{"formula": "LaY2In3", "sg": "P4/mmm", "xc": "r²SCAN", "calculated density [g/cm^3]": 6.556, "average distance from each atom to its closest neighbor [Å]": 3.278, "lattice constant a [Å]": 3.807, "lattice constant c [Å]": 11.56, "mean distance between the yttrium site and the 14 closest atoms [Å]": 3.490}
{"formula": "cubic Li3PS4", "sg": "P-43m, No. 215", "xc": "SevenNet-0 (machine-learned potential)", "atomic volume [A^3/atom]": 27}
{"formula": "rhombohedral WTe3Se8", "sg": "R-3m, No. 166", "case": "at 2 GPa", "xc": "r²SCAN+SOC", "DOS within ~0.4 eV of EF [states/eV per atom]": 0.356}
{"formula": "trigonal Co2Al2Ge", "sg": "P-3m1, No. 164", "xc": "HSE12", "DOS within ~0.2 eV of EF [states/eV per atom]": 0.386}
{"formula": "tetragonal NdInOSe2", "sg": "P4/nmm, No. 129", "case": "at 4.5 GPa", "xc": "HSE06", "atomic volume [A^3/atom]": 21}
{"formula": "monoclinic BeCdSn2Sb3As", "sg": "Cm, No. 8", "xc": "MACE-MPA-0 (machine-learned potential)", "atomic volume [A^3/atom]": 30}
{"formula": "rhombohedral PtAu", "sg": "R-3m, No. 166", "xc": "LDA", "DOS within ~0.2 eV of EF [states/eV per atom]": 0.592, "avg. Fermi velocity vF [10⁵ m/s]": 6.480}
{"formula": "monoclinic NaHClBr", "sg": "Cm, No. 8", "case": "+0.75% biaxial strain in the (100) plane", "xc": "r²SCAN+D3(BJ)", "lowest zone-centre optic mode frequency (negative when imaginary) [1/cm]": 75.12, "mean electronic dielectric constant ε∞": 2.508, "long-wavelength index of refraction (isotropic average)": 1.584}
{"formula": "TlIrTe2", "sg": "P-3m1", "case": "on the lattice of KIrTe2", "xc": "PBEsol", "DOS within ~0.2 eV of EF [states/eV per atom]": 0.277, "avg. Fermi velocity vF [10⁵ m/s]": 4.429}
{"formula": "monoclinic YSeO3F", "sg": "P2_1/m, No. 11", "xc": "HSE06", "calculated Eg [eV]": 5.5}
{"formula": "TeAsCl", "sg": "P63mc", "case": "-1.2% uniaxial strain along [1-100]", "xc": "r²SCAN+D3(BJ)", "strain energy Es [meV atom⁻¹]": 0.825, "uniaxial stress σ (positive in tension) [GPa]": -0.823}
{"formula": "cubic LiZrRhSn", "sg": "F-43m, No. 216", "case": "-0.75% biaxial strain in the (001) plane", "xc": "LDA", "strain energy Es [meV atom⁻¹]": 1.193, "average in-plane stress (tensile positive) [GPa]": -1.581}
{"formula": "B5PAsSb3", "sg": "Imm2", "case": "at 1 GPa", "xc": "r²SCAN", "atomic volume [A^3/atom]": 16}
{"formula": "Na2MoBr6", "sg": "R-3", "case": "-3% uniaxial strain along [11-20]", "xc": "r²SCAN+rVV10", "lowest zone-centre optic mode frequency (negative when imaginary) [1/cm]": 30.81}
{"formula": "Ba2LaSbO6", "sg": "R-3", "xc": "HSE06", "remark": "doubtful: it includes the strain energy of another functional's geometry", "formation enthalpy [eV per atom]": -2.7}
{"formula": "rhombohedral Pb7S2SeTe4", "sg": "R3m, No. 160", "xc": "PET-MAD-S 1.6 (machine-learned potential)", "formation enthalpy [eV per atom]": -0.6}
{"formula": "monoclinic Sn3SiGe4", "sg": "Cm, No. 8", "case": "at 0.5 GPa", "xc": "r²SCAN", "remark": "without LO-TO splitting", "ω_max(Γ) [1/cm]": 347}
{"formula": "orthorhombic Zn3Cd2In2S8", "sg": "F222, No. 22", "case": "-2.4% biaxial strain in the (001) plane", "xc": "r²SCAN", "calculated lowest direct bandgap [eV]": 1.730}
{"formula": "tetragonal AgInTe2", "sg": "P-4m2, No. 115", "xc": "PET-OMAD-S (machine-learned potential)", "atomic volume [A^3/atom]": 33, "experiment": "AgInTe2 (I-42d): volume = 33.02 Å³/atom (diffraction)"}
{"formula": "tetragonal BaAg3Si", "sg": "I4mm, No. 107", "xc": "r²SCAN", "DOS within ~0.2 eV of EF [states/eV per atom]": 0.356}
{"formula": "D019 WCo3", "sg": "P6_3/mmc, No. 194", "case": "+1.5% biaxial strain in the (10-10) plane", "xc": "optB88-vdW", "DOS within ~0.2 eV of EF [states/eV per atom]": 0.775, "spin polarisation in the vicinity of the Fermi level [%]": -8.05, "largest single-site spin moment (m_max) [Bohr magnetons]": 0.382}
{"formula": "tetragonal Sc3AlN4", "sg": "I4/mmm, No. 139", "case": "-1% biaxial strain in the (001) plane", "xc": "r²SCAN", "strain energy Es [meV atom⁻¹]": 3.244, "average in-plane stress (tensile positive) [GPa]": -4.630}
{"formula": "rhombohedral NiSnSb", "sg": "R-3m, No. 166", "xc": "PBEsol", "intrinsic resistivity at 300 K [uOhm cm]": 18}
{"formula": "trigonal Hf2SnS2Se4", "sg": "P3m1, No. 156", "xc": "LDA", "remark": "doubtful: the gap is so narrow that the bands may be inverted", "directionally averaged hole effective mass (harmonic mean) [m0]": 0.250}
{"formula": "ErPdSb", "sg": "F-43m", "xc": "HSE06", "remark": "doubtful", "calculated Eg [eV]": 0.3, "experiment": "band gap = 0.28 eV (polycrystal, Arrhenius slope of high-temperature resistivity)"}
{"formula": "InSe", "sg": "C2/m", "case": "+0.75% biaxial strain in the (100) plane", "xc": "r²SCAN+D3(BJ)", "remark": "doubtful: it relaxed to a cell whose proportions differ from the given one's by over 8%", "atomic volume [A^3/atom]": 27}
{"formula": "marcasite-type IrN2", "xc": "SCAN+rVV10", "atomic volume [A^3/atom]": 9}
{"formula": "cubic YCo4Ga", "sg": "F-43m, No. 216", "xc": "HSE06", "C44 [GPa]": 53.19, "largest single-site spin moment (m_max) [Bohr magnetons]": 2.052, "Poisson's ratio (Voigt–Reuss–Hill average)": 0.392, "polycrystalline longitudinal sound velocity [km s⁻¹]": 4.040, "polycrystalline shear wave velocity [km s⁻¹]": 1.703, "Debye temperature (elastic) [K]": 232.0, "experiment": "YCo4Ga (alloy, P6/mmm): ordered moment = 0.9 μB (for Co, 293 K, neutron powder diffraction)"}
{"formula": "trigonal CsRbTeF6", "sg": "P3, No. 143", "case": "+0.5% biaxial strain in the (0001) plane", "xc": "r²SCAN+SOC", "calculated lowest direct bandgap [eV]": 5.157}
{"formula": "cubic Ba2CrTaO6", "sg": "Fm-3m, No. 225", "xc": "WC", "remark": "not the ground state", "magnetization M [μ_B/atom]": 0.3}
{"formula": "monoclinic Cd3HgSe3Te", "sg": "Cm, No. 8", "xc": "r²SCAN", "formation enthalpy [eV per atom]": -0.6}
{"formula": "A15 Zr3Au", "sg": "Pm-3n, No. 223", "xc": "LDA", "DOS within ~0.2 eV of EF [states/eV per atom]": 1.087}